Calculated properties

According to HSE06, F6GaInMn in P312 (+3% biaxial strain in the (0001) plane, other dimensions held) (remark: doubtful: two programs disagree under PBEsol) has a calculated band gap of 4.69 eV.
According to evGW0@r2SCAN, AlBGaP3 in P3m1 has a calculated band gap of 1.86 eV.
According to HSE06, S2SnTe2W in P-6m2 has a calculated band gap of 0.00 eV.
At the WC level, HfZnZr in P6_3/mmc shows a calculated band gap of 0.00 eV.
According to HSE06, CaO6V2 in C2/m has a calculated band gap of 4.44 eV.
According to HSE06, Be3Zn3Te4Se2 in P1 has a calculated band gap of 2.73 eV.
At the HSEsol+SOC level, Pb4CGe3 in P-4m2 shows a calculated band gap of 0.00 eV.
According to LDA, PtZn3 in P4/mmm has a calculated band gap of 0.00 eV.
According to r2SCAN+rVV10, Y6WO12 in R-3 has a calculated band gap of 3.45 eV.
According to LDA, Ca2RuZn3 in R-3m has a calculated band gap of 0.00 eV.
According to PBEsol+SOC, BiO4V in I4_1/a (on the lattice of YVO4) has a calculated band gap of 1.68 eV.
According to HSE03, ordered Ge0.125Si0.875 in I-42m (+3% biaxial strain in the (001) plane) has a calculated band gap of 0.50 eV.
At the PBEsol+DMFT level, Mo3Nb4Pt in Pmmm shows a calculated band gap of 0.00 eV.
At the HSEsol level, Ag2CuW in I4/mmm shows a calculated band gap of 0.00 eV.
According to HSE06, LiSc2TaO6 in R3 (+2.25% biaxial strain in the (0001) plane) has a calculated band gap of 5.87 eV.
At the PBEsol level, BaBiBrCa3Te2 in Immm shows a calculated band gap of 0.32 eV.
In the lab, unstrained GeSe (orthorhombic distorted rocksalt, Pnma) shows a band gap of 1.1 eV. According to HSE06, α-GeSe in Pnma (+1% uniaxial strain along [010], other dimensions held) has a calculated band gap of 1.54 eV.
At the r2SCAN0+SOC level, BaBiO6V in P312 shows a calculated band gap of 3.29 eV.
Measurements on unstrained Al2O4Sr (P21) find an optical gap of 6.5 eV (onset of fundamental absorption in VUV spectra). According to r2SCAN+D4, Al2O4Sr in C2 (-0.75% biaxial strain in the (010) plane) has a calculated band gap of 4.92 eV.
According to PBEsol0, ordered AlP0.125As0.75Sb0.125 in R3m has a calculated band gap of 1.57 eV.
At the r2SCAN level, Cl6PtTl2 in Fm-3m shows a calculated band gap of 1.83 eV.
According to r2SCAN, Al2As5Ga4P in Cm has a calculated band gap of 1.50 eV.
Experiment gives O2Si (quartz, P3121) at ambient pressure a band gap of 9.0 eV (approximate). According to DD-RSH-CAM, quartz (O2Si) in P3_221 (at 8 GPa) has a calculated band gap of 11.24 eV.
According to HSE06, AsNaTe2 in R3m has a calculated band gap of 1.01 eV.
At the PBEsol level, C3Ta4Zr2 in P31m (on the lattice of Ta4Nb2C3) shows a calculated band gap of 0.00 eV.
At the HISS+SOC level, GaAl4N2P3 in I-4m2 (-0.8% biaxial strain in the (001) plane) shows a calculated band gap of 0.87 eV.
According to PBEsol, Mg2Co3Ga in R-3m (+2% biaxial strain in the (0001) plane) has a calculated band gap of 0.00 eV.
According to r2SCAN, AgCuGeS2Te in Cm (+1.5% biaxial strain in the (010) plane) has a calculated band gap of 0.45 eV.
According to HSE06, RuCo2GeSi2 in P4mm has a calculated band gap of 0.00 eV.
At the TPSS level, ordered Na0.5Li0.5TaS2 in P-3m1 shows a calculated band gap of 0.65 eV.
At the HSE06 level, B2BaMgO6Sr in Cm shows a calculated band gap of 6.36 eV.
According to r2SCAN+SOC, ordered In0.75Al0.25Sb0.25As0.75 in Pm has a calculated band gap of 0.20 eV.